Simulation summary

Compound & Symmetry & Functional & Bulk elastic modulus [GPa] & expt. \\
\hline
Sc$_{2}$Se$_{3}$ & P2$_{1}$/m & PBEsol & 43 & - \\
Ta$_{2}$MoN$_{3}$ & Pmc2$_{1}$ & PET-MAD-S 1.6 (machine-learned potential) & 277 & - \\
scheelite-type YVO$_{4}$ & - & PET-MAD-S 1.6 (machine-learned potential) & 148 & bulk modulus = 138 GPa (powder, high-pressure XRD) \\
Ba$_{2}$Mn$_{2}$CoNiP$_{4}$ & C222 & PBEsol & 97 & - \\
La$_{5}$Cu$_{4}$Zn & P4/mmm & PET-OMat-S (machine-learned potential) & 51 & - \\
ordered SrS$_{0.8}$Se$_{0.2}$ & C2/m & PBEsol & 51 & - \\
GaAl$_{3}$AsP$_{2}$Bi & Cm & PBEsol & 68 & - \\
RbGaP & C2/m & PBEsol & 29 & - \\
Y6PSe3S2 & C2/m & PBEsol & 90 & - \\
Ca2ScAl2Se6 & C2 & r²SCAN & 52 & - \\
ordered Hf$_{1.5}$Zr$_{1.5}$CP & Cm & PET-OMAD-S (machine-learned potential) & 162 & - \\
ordered Ta$_{0.5}$Nb$_{0.5}$Rh$_{3}$Co$_{3}$Al & Imm2 & MACE-MPA-0 (machine-learned potential) & 209 & - \\